DFT results

When PdAl (P213) is calculated with r²SCAN, the density of states within about 0.2 eV of the Fermi energy is 0.254 states/eV per atom.

Experimentally, CsCl (Pm-3m) at ambient pressure has a volume of 35.04 Å³/atom (diffraction). When alpha-CsCl (Pm-3m) (at 3 GPa) is calculated with r²SCAN, the volume per atom is 31.4 A^3/atom.

When rhombohedral C3 Sc4 (R-3m) is calculated with PBEsol on HSE06 bands+SOC, the directionally averaged electron mobility at 300 K is 53.99 cm2/V·s, the in-plane (basal) electron mobility at 300 K is 65.55 cm2/V·s, the μe,∥c (300 K) is 30.86 cm2/V·s, the isotropically averaged hole mobility (T = 300 K) is 59.72 cm2/V·s, the μh in the basal plane at 300 K is 80.41 cm2/V·s and the μh,c (300 K) is 18.34 cm2/V·s.

When trigonal Al2 As2 In1 P1 (P3m1) is calculated with WC, the calculated band gap Eg is 0.89 eV.

We ran r²SCAN on cubic Mo2 Ta1 W1 (Fm-3m) and found that its bulk modulus is 269 GPa.

When L12 YIn3 (-4.5% biaxial strain in the (001) plane, other dimensions held) is calculated with r²SCAN, the ρλ along the c-axis is 12.83 10⁻¹⁶ Ω m², the strain energy per atom is 53.31 meV per atom and the average in-plane stress (σxx + σyy)/2 (tensile > 0) is -8.287 GPa.

We ran GGA-PBEsol on L12 TiPd3 and found that its mean magnitude of the group velocity on the Fermi surface is 2.525 10⁵ m/s, its directionally averaged bare plasma frequency is 2.603 eV and its ρ0λ averaged over transport directions is 32.34 10⁻¹⁶ Ω m².

In the lab, unstrained ZnO (zinc blende, F-43m) shows a band gap of 3.27 eV. We ran PBE0@PBE on ZnO (F-43m) (+1% uniaxial strain along [001]) and found that its calculated band gap Eg is 3.16 eV.

When TiTaCN (P4/mmm) is calculated with MACE-MPA-0 (machine-learned potential) (remark: without LO-TO splitting), the highest phonon wavenumber at q = 0 (without LO–TO splitting) is 476 cm⁻¹.

Measurements on MgSiO3 (R-3) find a C44 of 106 GPa (ilmenite structure, 298 K), a Poisson's ratio of 0.24 (akimotoite), a longitudinal speed of sound of 10.11 km/s (ilmenite, 298 K, isotropic aggregate (VRH)), a transverse speed of sound of 5.9 km/s (ilmenite, 298 K, isotropic aggregate (VRH)) and a Debye temperature of 943 K (from elastic constants, from the density and sound velocities measured by Weidner and Ito). When akimotoite (MgSiO3) (R-3) is calculated with GGA-PBEsol, the C44 is 102.7 GPa, the highest Γ-point phonon frequency of the simulation cell is 776.0 cm⁻¹, the Hill-averaged Poisson ratio is 0.242, the longitudinal sound velocity vl (polycrystalline) is 9.901 km/s, the aggregate shear-wave velocity VS is 5.773 km/s and the Debye characteristic temperature from elastic data is 922.2 K.

When B2 MgY (Pm-3m) is calculated with GGA-PBEsol, the density of states within about 0.2 eV of the Fermi energy is 1.240 states/eV per atom, the mean magnitude of the group velocity on the Fermi surface is 2.918 10⁵ m/s, the directionally averaged bare plasma frequency is 3.781 eV and the ρ0λ averaged over transport directions is 11.27 10⁻¹⁶ Ω m².

Measurements on In1 N1 (P63mc) find a band gap of 0.7 eV (wurtzite, 298 K, approximate). We ran r²SCANh on In1 N1 and found that its calculated band gap Eg is 0.70 eV.